{"formula": "nevskite (bismuth monoselenide)", "sg": "P-3m1, no. 164", "case": "(0001) plane strained biaxially by -1.6%", "experimental value": "unstrained BiSe (Fm-3m): volume = 26.87 Å³/atom (diffraction)", "xc": "GFN1-xTB (tight binding)", "volume [A^3/atom]": 26}
{"formula": "SrCaTi2O6", "sg": "I-42m, no. 121", "case": "(001) plane strained biaxially by +0.8%", "xc": "PBEsol", "volume [A^3/atom]": 12}
{"formula": "10H-SiC", "sg": "P3m1", "case": "+1% uniaxial strain along [0001]", "experimental value": "unstrained SiC (P3m1): volume = 10.34 Å³/atom (diffraction)", "xc": "GFN1-xTB (tight binding)", "volume [A^3/atom]": 11}
{"formula": "rock-salt sodium bromide", "experimental value": "volume = 26.64 Å³/atom (diffraction)", "xc": "PBE+D3", "volume [A^3/atom]": 26}
{"formula": "BaSnGe3O9", "sg": "P-6c2, no. 188", "case": "at 8 GPa", "experimental value": "BaSnGe3O9 (P-6c2) at ambient pressure: volume = 15.04 Å³/atom (diffraction)", "xc": "PBEsol", "volume [A^3/atom]": 14}
{"formula": "CoPtNi2", "sg": "C2/m, no. 12", "xc": "LAK", "volume [A^3/atom]": 13}
{"formula": "CsFe2SiAs", "sg": "I4mm, no. 107", "xc": "PET-OMat-S (machine-learned potential)", "remark": "doubtful: it relaxed to a cell whose proportions differ from the given one's by over 8%", "volume [A^3/atom]": 23}
{"formula": "MnCoPd3Ni3", "sg": "P4mm, no. 99", "case": "ε_[001] = +2%, uniaxial", "xc": "PET-OMat-S (machine-learned potential)", "volume [A^3/atom]": 13}
{"formula": "In2PAs", "sg": "P-4m2, no. 115", "xc": "PBEsol", "volume [A^3/atom]": 27}
{"formula": "La2AuAs3Si3", "sg": "Amm2, no. 38", "case": "at 1 GPa", "xc": "PBEsol", "volume [A^3/atom]": 21}
{"formula": "MgNiFe4O8", "sg": "R3m, no. 160", "case": "(0001) plane strained biaxially by -0.8%", "xc": "MACE-MPA-0 (machine-learned potential)", "remark": "not the ground state", "volume [A^3/atom]": 11}
{"formula": "Al2B2N3P", "sg": "Pmm2, no. 25", "case": "at 2 GPa", "xc": "rev-vdW-DF2", "volume [A^3/atom]": 12}